[optPBE-vdW] LaPdGeN [P4/nmm]: enthalpy of formation = -0.97 eV atom⁻¹
[PBEsol] InGeAlTe3 [P3m1]: enthalpy of formation = -0.22 eV atom⁻¹
[PBEsol] HfZrMoPt [P4mm]: enthalpy of formation = -0.61 eV atom⁻¹
[TM] Ru3AuAl4 [Pmmm] (remark: doubtful: it includes the strain energy of another functional's geometry): enthalpy of formation = -0.65 eV atom⁻¹
[PBEsol] Be2SnGeP4 [I-4]: enthalpy of formation = -0.25 eV atom⁻¹
[PET-MAD-S 1.6 (machine-learned potential)] HfPtGe [P-62m]: enthalpy of formation = -0.91 eV atom⁻¹
[PET-OMat-S (machine-learned potential)] SrMgLa2 [Pmm2]: enthalpy of formation = 0.05 eV atom⁻¹
[HSE06] Nb2In [I4/mmm] (remark: doubtful: it includes the strain energy of another functional's geometry): enthalpy of formation = -0.06 eV atom⁻¹
[AM05] SrGa2S4 [I422] (remark: doubtful: it includes the strain energy of another functional's geometry): enthalpy of formation = -1.11 eV atom⁻¹
[LDA] Sc2Te3 [R-3] (remark: doubtful: it includes the strain energy of another functional's geometry): enthalpy of formation = -1.22 eV atom⁻¹
[LDA] In6PSb5 [C222] (remark: doubtful: it includes the strain energy of another functional's geometry): enthalpy of formation = -0.11 eV atom⁻¹
[mBEEF] Y2Ir2In [Immm]: enthalpy of formation = -0.82 eV atom⁻¹
[WC] VNb4N5 [P-6m2]: enthalpy of formation = -1.55 eV atom⁻¹
[AM05+SOC] TiZnAl2 [I4/mmm] (remark: doubtful: it includes the strain energy of another functional's geometry): enthalpy of formation = -0.25 eV atom⁻¹; vs experimental value: TiZnAl2 (alloy, Pm-3m): formation enthalpy -140 kJ/mol (300 K, direct drop calorimetry)
[LDA] A15 Mo3Si: enthalpy of formation = -0.38 eV atom⁻¹; vs experimental value: formation enthalpy -125.2 kJ/mol (single crystal, 298 K)
[HSE06] InCu2Sb [R-3m] (remark: doubtful: it relaxed to a cell whose proportions differ from the given one's by over 8%): enthalpy of formation = 0.13 eV atom⁻¹
[PET-OMat-S+D3(BJ) (machine-learned potential)] HgZn5S3Se3 [P3m1]: enthalpy of formation = -0.63 eV atom⁻¹
[PET-OMat-S (machine-learned potential)] MnReAl10 [Imm2]: enthalpy of formation = -0.18 eV atom⁻¹
[RPA@r2SCAN] AuAlSnS4 [I-4]: enthalpy of formation = -0.69 eV atom⁻¹
[PBEsol] calcium ferrite-type SrIn2O4: enthalpy of formation = -2.05 eV atom⁻¹
[LDA] Mg2Cd2HgTe5 [Imm2] (remark: doubtful: it includes the strain energy of another functional's geometry): enthalpy of formation = -0.47 eV atom⁻¹
[HSE06] Ti2MoAl [Fm-3m] (remark: doubtful: it includes the strain energy of another functional's geometry): enthalpy of formation = -0.36 eV atom⁻¹
[OFR2] Mn3Ni2 [Immm] (remark: doubtful: it includes the strain energy of another functional's geometry): enthalpy of formation = 0.13 eV atom⁻¹
[BEEF-vdW] Hf3NbCN3 [P4/mmm]: enthalpy of formation = -1.40 eV atom⁻¹
[HSE06+D3(BJ)] NbSn2S6 [R-3]: enthalpy of formation = -0.73 eV atom⁻¹
[r²SCAN] HgPbS2 [Cm]: enthalpy of formation = -0.35 eV atom⁻¹
[HSE06] CrP [Cmcm]: enthalpy of formation = 0.21 eV atom⁻¹; vs experimental value: CrP (Pnma): formation enthalpy -124.2 kJ/mol (298.15 K, chemical vapour transport equilibria)
[HSE06] TiN [P-62m]: enthalpy of formation = -1.44 eV atom⁻¹; vs experimental value: TiN (fcc, Fm-3m): formation enthalpy -338 kJ/mol, or -1.752 eV/atom
[HSE06] BaAuAl6 [P4/mmm] (remark: doubtful: it includes the strain energy of another functional's geometry): enthalpy of formation = -0.35 eV atom⁻¹
[PBEsol] ullmannite-type IrBiSe: enthalpy of formation = -0.26 eV atom⁻¹
[MACE-MPA-0 (machine-learned potential)] Ti3Al5 [Fmm2]: enthalpy of formation = -0.24 eV atom⁻¹
[r²SCAN] Cs4Na2Li2TeSe3 [Fmm2]: enthalpy of formation = -1.30 eV atom⁻¹